DFT results

Crystal; Symmetry; System; Method; Result; measured
InAsS3; -; Si_As in a sheet, 1 in every 4 substituted; hybrid DFT (HSE06); "calculated widest gap near the Fermi level 0.957 eV; calculated gap between filled and empty levels 0.000 eV"; -
Cs2MnSnTe4; P-1, triclinic; Cu_Mn, 1 in every 4 substituted; DFT (PBEsol); "calculated widest gap near the Fermi level 0.245 eV; calculated gap between filled and empty levels 0.000 eV"; -
AgCuInGaTe4; I-4; -; LDA+U; "calculated widest gap near the Fermi level 0.380 eV; calculated gap between filled and empty levels 0.380 eV"; -
Cs2AgAuCl2Br4; I4/mmm, tetragonal; -; r2SCAN+D4; "calculated widest gap near the Fermi level 1.525 eV; calculated gap between filled and empty levels 0.695 eV"; -
GaBNP; -; neutral N vacancy in a sheet, 32-atom cell; HISS; "calculated widest gap near the Fermi level 1.543 eV; calculated gap between filled and empty levels 1.143 eV; net spin moment of the cell 1 μB; largest spin moment on one atom 0.363 μB"; -
dimagnesium silicate; P-3m1, trigonal; B_Si, 1 in every 6 substituted; DD-r2SCANH; "calculated widest gap near the Fermi level 5.240 eV; calculated gap between filled and empty levels 3.331 eV; net spin moment of the cell 1 μB; largest spin moment on one atom 0.311 μB"; undoped Mg2SiO4 (forsterite, Pnma): band gap = 8.8 eV (298 K, approximate value)
2H-tungsten(IV) telluride; -; -; hybrid DFT (HSE06); "calculated widest gap near the Fermi level 1.228 eV; calculated gap between filled and empty levels 1.228 eV"; WTe2 (1T' monolayer, Pmn21): band gap = 0.06 eV (monolayer, film, ARPES)
GaAl7N8; Amm2; -; hybrid DFT (HSE06); "calculated widest gap near the Fermi level 4.361 eV; calculated gap between filled and empty levels 4.361 eV"; -
CuInW2O8; P2, monoclinic; neutral v_W (site 2 of 2), 24-atom simulation cell; MS1; "calculated widest gap near the Fermi level 1.365 eV; calculated gap between filled and empty levels 0.117 eV"; -
stannite Cu2CdGeSe4; I-42m; -; hybrid DFT (HSE06); "calculated widest gap near the Fermi level 0.921 eV; calculated gap between filled and empty levels 0.921 eV"; band gap = 1.2 eV (tetragonal stannite, single crystal, 300 K, optical absorption)
CuSi2P3; Cc, monoclinic; As_P (site 2 of 3), 1 in every 18 substituted; M06; "calculated widest gap near the Fermi level 1.835 eV; calculated gap between filled and empty levels 1.835 eV"; -
BaCaGe; Pnma, orthorhombic; -; evGW@r2SCAN; "calculated widest gap near the Fermi level 0.546 eV; calculated gap between filled and empty levels 0.546 eV"; -